Simulation summary

Compound; Symmetry; Case; Method; Remark; Result; experiment
Mg₂Ga₅; I4/mmm, tetragonal; -; HISS; -; DOS near E_F (about ±0.4 eV) 0.186 states/eV per atom; -
Nb₂Cu₃Si; P6₃/mmc, hexagonal; substitutional Ta on the Nb site (Ta_Nb), substituted fraction x = 1/12; r²SCAN; -; DOS near E_F (about ±0.4 eV) 0.895 states/eV per atom; -
Hf₃CrAl₂C₂; P3m1, trigonal; substitutional Si on the C site (Si_C) (next to 3 Cr and 3 Hf), substituted fraction x = 1/8; r²SCAN; doubtful; "DOS near E_F (about ±0.4 eV) 0.374 states/eV per atom; net spin magnetization integrated over the cell 8.687 Bohr magnetons; highest spin moment of any atom 2.595 Bohr magnetons"; -
TiIrCuAl; F4̄3m, cubic; neutral Cu on the Al site (Cu_Al), 32 atoms per supercell; r²SCAN; -; DOS near E_F (about ±0.4 eV) 0.639 states/eV per atom; -
MoTaS₂Se₂; P6̄m2, hexagonal; neutral native Ta interstitial (Taᵢ), 24 atoms per supercell; SCAN; -; DOS near E_F (about ±0.4 eV) 0.267 states/eV per atom; -
HfSnS2Te2; Imma; -; LDA; -; DOS near E_F (about ±0.4 eV) 0.314 states/eV per atom; -
Ti₂CoNi₂Si₄; P3̄m1, trigonal; neutral Co on the Ti site (Co_Ti), 36 atoms per supercell; GGA-PBEsol; -; "DOS near E_F (about ±0.4 eV) 0.400 states/eV per atom; spin polarisation near the Fermi level 3.43 %; net spin magnetization integrated over the cell 1.013 Bohr magnetons; highest spin moment of any atom 1.118 Bohr magnetons"; -
CaRhCu4; F-43m; neutral Cu vacancy, 24-atom cell; HSE; -; DOS near E_F (about ±0.4 eV) 0.301 states/eV per atom; -
Ni₃In; Pm3̄m, cubic; -; rMS-RPBEl; -; "DOS near E_F (about ±0.4 eV) 0.733 states/eV per atom; spin polarisation near the Fermi level -47.10 %; highest spin moment of any atom 0.349 Bohr magnetons"; -
RuCo2Cu; I-4m2; neutral Ru-on-Cu antisite, 36-atom cell; r²SCAN; -; "DOS near E_F (about ±0.4 eV) 0.676 states/eV per atom; spin polarisation near the Fermi level -23.61 %; net spin magnetization integrated over the cell 48.92 Bohr magnetons; highest spin moment of any atom 2.103 Bohr magnetons"; -
SrMgHfPt2; I-4m2; Pd substituting for Pt, 1 in 10; GGA-PBEsol; -; DOS near E_F (about ±0.4 eV) 0.679 states/eV per atom; -
MgSc₂Au; P4/mmm, tetragonal; -; HSE; -; DOS near E_F (about ±0.4 eV) 0.345 states/eV per atom; -
Pd6Ag5Sn; P2/m; neutral Pd-on-Ag antisite (next to 4 Ag and 8 Pd), 24-atom cell; HISS; -; DOS near E_F (about ±0.4 eV) 0.215 states/eV per atom; -
SrPdSi₃; I4mm, tetragonal; substitutional Ge on the Si site (Ge_Si) (5-fold site), substituted fraction x = 1/27; optB88-vdW; -; DOS near E_F (about ±0.4 eV) 0.326 states/eV per atom; -
V₇Ge; Pm3̄, cubic; -; HSE; -; DOS near E_F (about ±0.4 eV) 0.664 states/eV per atom; -
Ba₂AuSb; P4/mmm, tetragonal; substitutional Sr on the Ba site (Sr_Ba), Sr doping level: 25%; WC; -; DOS near E_F (about ±0.4 eV) 0.390 states/eV per atom; -
Ta₄Mo₃Ir; Pmmm, orthorhombic; -; LDA; -; DOS near E_F (about ±0.4 eV) 0.541 states/eV per atom; -
Cu7In; Fm-3m; neutral In vacancy, 32-atom cell; r²SCAN; -; DOS near E_F (about ±0.4 eV) 0.285 states/eV per atom; -
LaIrSiN; P4/nmm, tetragonal; -; HSE; -; DOS near E_F (about ±0.4 eV) 0.241 states/eV per atom; -
Pt₅Au; P4/mmm, tetragonal; -; LDA; -; DOS near E_F (about ±0.4 eV) 1.321 states/eV per atom; -
NiAs-type AlP; -; substitutional Hg on the Al site (Hg_Al), substituted fraction x = 1/18; GGA-PBEsol; -; DOS near E_F (about ±0.4 eV) 0.246 states/eV per atom; -
La₂Ni₉Si; Cmmm, orthorhombic; -; rev-vdW-DF2; -; DOS near E_F (about ±0.4 eV) 0.912 states/eV per atom; -
Ca2PtAl3; R-3m; Mg substituting for Ca, 25% Mg; LAK; -; DOS near E_F (about ±0.4 eV) 0.385 states/eV per atom; -
Ti2NiB2; P4/mbm; -; GGA-PBEsol; -; DOS near E_F (about ±0.4 eV) 0.609 states/eV per atom; -
MnNiSeS₃; Cm, monoclinic; -; GAM; -; "DOS near E_F (about ±0.4 eV) 0.465 states/eV per atom; spin polarisation near the Fermi level -6.31 %; highest spin moment of any atom 3.151 Bohr magnetons"; -
Na₂RuF₆; P3̄1m, trigonal; substitutional Rb on the Na site (Rb_Na), substituted fraction x = 1/6; GGA-PBEsol; -; "DOS near E_F (about ±0.4 eV) 0.444 states/eV per atom; spin polarisation near the Fermi level -99.43 %; net spin magnetization integrated over the cell 6 Bohr magnetons; highest spin moment of any atom 1.248 Bohr magnetons"; -
Hf₅Si₃; P6₃/mcm, hexagonal; -; WC; -; DOS near E_F (about ±0.4 eV) 0.469 states/eV per atom; -
Pt₉AuCu₂; P4/mmm, tetragonal; -; HSE; -; DOS near E_F (about ±0.4 eV) 0.608 states/eV per atom; -
Ti₃CuAl₂; P2/m, monoclinic; -; HSE; -; DOS near E_F (about ±0.4 eV) 0.676 states/eV per atom; -
TiNbSi₂As₂; P4mm, tetragonal; substitutional Mo on the Ti site (Mo_Ti), substituted fraction x = 1/4; r²SCAN; -; DOS near E_F (about ±0.4 eV) 0.269 states/eV per atom; -
YbMn2Ge2; I4/mmm; -; r2SCAN-L; 4f moments left out; "DOS near E_F (about ±0.4 eV) 0.546 states/eV per atom; spin polarisation near the Fermi level -27.99 %; highest spin moment of any atom 2.397 Bohr magnetons"; ordered moment 3.03 μB (powder, for Mn, 10 K, neutron diffraction)
MgCo; Fd3̄m, cubic; -; HSE; -; "DOS near E_F (about ±0.4 eV) 0.273 states/eV per atom; spin polarisation near the Fermi level 7.12 %; highest spin moment of any atom 2.106 Bohr magnetons"; -